[DFT-HSE06] Cs2La3Bi3F20 (cesium lanthanum bismuth fluoride) [Fmm2]: atomic volume = 16.7 Å³ per atom
[DFT-r2SCAN] AcTiO3 (actinium titanium oxide) [Pm-3m]: theoretical density = 8.40 g cm⁻³, ΔE vs. competing phases = 5 meV/atom, cohesive energy (E_coh) = 6.85 eV per atom, DOS at the Fermi level = 0.35 per eV per atom
[DFT-r2SCAN] MnMo2O7 [R-3]: formation enthalpy = -2.09 eV per atom
[DFT-r2SCAN] OsSi3P3H [Cmc2_1]: formation enthalpy = -0.28 eV per atom
[DFT-r2SCAN] Ca3Mg5Si4 (calcium magnesium silicide) [Pm]: formation enthalpy = -0.41 eV per atom
[DFT-r2SCAN] BaRuOsO6 (barium ruthenium osmium oxide) [P2/m]: max. atomic moment = 1.32 μB, spontaneous magnetization = 0.00 T
[r2SCAN+U] BaFeO3 [P-3m1]: max. atomic moment = 3.89 μB, spontaneous magnetization = 0.00 T, ferromagnetic stabilization energy relative to the lowest competing magnetic order = -96 meV per magnetic atom [lab value: BaFeO3 (cubic perovskite, Pm-3m): saturation moment per atom 0.7 μB (powder, in a saturating field, magnetisation)]
[r2SCAN+rVV10] Mn-Rh-Pd-In compound MnRhPdIn [I-4m2]: magnetic moment = 0.00 μB/atom
[DFT-r2SCAN] Co13Ge3 (cobalt germanide) [Pm-3m]: atomic volume = 11.3 Å³ per atom
[DFT-HSE06] ThHfO4 (thorium hafnium oxide) [I4_1/a]: computed electronic band gap = 6.54 eV
[DFT-r2SCAN] Lu-Rh-Pd-Sn compound Lu3RhPd2Sn3 [P-62m]: shear modulus G = 45 GPa, elastic modulus (E) = 120 GPa
[DFT-PBE] La-Ag-Pb compound LaAgPb [F-43m]: formation enthalpy = -0.47 eV per atom
[HSE06+D3] RbBiTh2S6 [C2/m]: computed electronic band gap = 2.88 eV
[DFT-r2SCAN] HfIr2B2 (hafnium iridium boride) [Cc]: shear modulus G = 136.6 GPa, elastic modulus (E) = 352 GPa
[DFT-r2SCAN] Li-Ca compound Li2Ca [Fddd]: formation enthalpy = 0.04 eV per atom [lab value: Li2Ca (P63/mmc): formation enthalpy -8.1 kJ/mol, or -0.028 eV per atom (by solution calorimetry)]
[DFT-PBE] Li5SiN3 [C2]: magnetic moment = 0.00 μB/atom